{"compound": "Bi2Te3", "space_group": "R-3m", "system": "sheet, 1 layer", "method": "HSE06@PBE", "VBM depth below vacuum [eV]": 5.60, "experimental value": "Bi2Te3 (R-3m): ionisation energy 5.3 eV (photoemission threshold)"}
{"compound": "rutile-type ZrO2", "system": "(001) surface plane, t_film = 9.7 Å", "method": "GGA-PBE", "VBM depth below vacuum [eV]": 5.80}
{"compound": "LiSi2N3", "system": "(110) film, thickness: approx. 9 Å, indexing: ordered cell, substitution: Ag for outermost Li", "method": "r²SCAN", "VBM depth below vacuum [eV]": 4.75}
{"compound": "scheelite CaWO4", "system": "(001) surface plane, t_film = 8.6 Å", "method": "GGA-PBE", "VBM depth below vacuum [eV]": 7.63}
{"compound": "MgZnCl4", "space_group": "C2/m", "system": "sheet, 2 layers", "method": "PBE+D3(BJ)", "VBM depth below vacuum [eV]": 7.87}
{"compound": "brucite-type H2NiO2", "system": "sheet, 1-layer slab", "method": "r²SCAN+rVV10", "VBM depth below vacuum [eV]": 2.82}
{"compound": "α-SnSe", "system": "sheet, 1-layer slab", "method": "HSE06@PBE", "VBM depth below vacuum [eV]": 4.67, "experimental value": "SnSe (orthorhombic (GeS-type, Pnma)): ionisation energy 4.92 eV ((100) face, XPS secondary cut-off)"}
{"compound": "rhombohedral SnCdTe2", "space_group": "R-3m, #166", "system": "(11-20) surface plane, t_film = 8.7 Å", "method": "WC", "VBM depth below vacuum [eV]": 4.38}